DFT results

Task: estimate the PBEsol result for AlBCr2 (#194) (+1.6% strain along [11-20], no Poisson relaxation) (remark: without LO-TO splitting).
Answer: highest optical phonon frequency at Γ 727 cm^-1

Q: What does r2SCAN give for BiInTi6 (#200)?
A: The formation energy is -0.2 eV per atom.

Task: estimate the TM result for CGaLi (#216).
Answer: hole eff. mass (directional harmonic avg.) 0.279 m_e

Task: estimate the PBEsol result for Al3AsIn3N4Sb (#8).
Answer: mean atomic volume 16 A^3/atom

Q: What does mBEEF give for CaLa2Al2 (Cmmm)?
A: The density of states within about 0.2 eV of the Fermi energy is 1.165 states/eV per atom.

Q: What does LDA give for Cd4LaY (#216)?
A: The formation energy is -0.3 eV per atom.

Task: estimate the HSE06 result for PRb3Se4 (#217) (constrained to the Rb3SbSe4 lattice).
Answer: theoretical min. direct gap 3.083 eV

Task: estimate the HSE06 result for CrRbS2 (#160).
Answer: unit cell dimension a 3.664 angstrom, lattice constant c 22.32 angstrom, theoretical density 3.870 g/cm3, mean NN distance 2.650 angstrom, shortest S–X distance (X in the first shell) 2.457 angstrom and maximum distance from S to its first-shell neighbors 2.461 angstrom

Task: estimate the N12 result for MgPb3Se6Sn2 (#156) (under +3.6% shear between [11-20] and [1-100]).
Answer: strain energy per atom 2.479 meV/atom and shearing stress 0.795 GPa

Q: What does MS1 give for HfO2 (#31)?
A: The mean atomic volume is 11 A^3/atom.
Experimentally, HfO2 (P21/c) has a volume of 11.53 Å³/atom (diffraction).

Task: estimate the DD-PBE0 result for Al4GaP5 (#82) (+1% (110) biaxial strain).
Answer: theoretical VBM–CBM gap 2.2 eV

Q: What does r2SCAN give for GeNi2Zr (#194)?
A: The electrical resistivity at 300 K is 35 μΩ·cm.